compound	space group	case	theory	remark	calculated smallest direct gap [eV]	measured
Mg₅HgO₆	No. 164	-	DFT (PBEsol)	-	1.436	-
Sc₂InN₃	No. 164	at 8 GPa	GW (G0W0 from PBE)	-	3.250	-
Cs₂ThAu₂Te₄	No. 12	-	r2SCAN50	-	3.432	-
r-boron monosulfide	No. 166	-	HSE06 hybrid DFT	-	4.305	-
ZnSeF	No. 5	-	optB86b-vdW	-	1.852	-
AlSeCl7	P1	at 4 GPa	HSE06+D3(BJ)	-	4.126	-
Cs2SeCl4Br2	I4/mmm	+1.5% biaxial strain in the (001) plane	HSE06 hybrid DFT	-	3.203	-
3R-molybdenum disulfide	No. 160	+3% uniaxial strain along [0001], other dimensions held	HSE06+D3(BJ)	-	2.181	-
tellurium dioxide (TeO₂)	No. 5	+1.5% biaxial strain in the (100) plane	DFT (PBEsol)	doubtful: it relaxed to a cell whose proportions differ from the given one's by over 8%	2.766	unstrained TeO2 (alpha-TeO2 (paratellurite), P41212): smallest direct gap = 3.79 eV (powder, diffuse reflectance spectroscopy)
Li2SiS3	Cmc21	-	r2SCAN+D3(BJ)-ATM	-	3.703	-
SrSnHgO2Br2	Cm	on the lattice of SrSnHgO2Cl2	HSE12s	-	3.221	-
GaSeF	P21/m	-	DD-RSH-CAM	-	4.752	-
Cs4SiCN4	C2/m	-	HSE06 hybrid DFT	-	2.291	-
CaSrNF	No. 160	-	HSE06 hybrid DFT	-	2.708	-
Cs₂TiF₄Cl₂	No. 12	at 2 GPa	DFT-LDA	-	3.118	-
RbICl2	P63/mmc	-	DD-RSH-CAM	-	5.769	-
ordered SnS₁.₅Se₀.₅	No. 46	-3% biaxial strain in the (001) plane	DFT (PBEsol)	-	0.372	-
Mg₃Cd₂ZnSe₆	No. 156	-	optB86b-vdW	-	1.064	-
InAlSTe	Pm	+1% biaxial strain in the (001) plane	r2SCAN0	-	2.770	-
cubic barium zirconate	No. 221	+1% uniaxial strain along [001]	GW (G0W0 from HSE06)	-	5.426	unstrained BaZrO3 (cubic perovskite, Pm-3m): smallest direct gap = 4.86 eV (UV-visible transmittance)
selenium dioxide (SeO₂)	No. 26	-	DD-r2SCANH	-	6.708	-
PbTi2O5	Pmmn	at 1.5 GPa	TPSSh	-	3.259	-
MgPb₂SnSe₄	No. 12	at 3 GPa	DFT-LDA	doubtful: the gap is so narrow that the bands may be crossed or inverted	0.340	-
CsRbHCl	No. 160	+1.6% biaxial strain in the (0001) plane, other dimensions held	MS-PBEl	-	4.086	-